DFT results

double perovskite Ba2FeMoO6 [Fm-3m]; PBE+U; volume: 13.4 Å^3/atom [experimental value: volume 13.13 Å³/atom (diffraction)]
NaLiB2F8 [Amm2]; DFT (PBEsol); volume: 11.3 Å^3/atom
4H-CdI2 [P63mc]; DFT-LDA; volume: 33.7 Å^3/atom [experimental value: CdI2 (P3m1): volume 35.48 Å³/atom (diffraction)]
Mg2HgZnO4 [Imm2]; DFT (PBE); volume: 11.8 Å^3/atom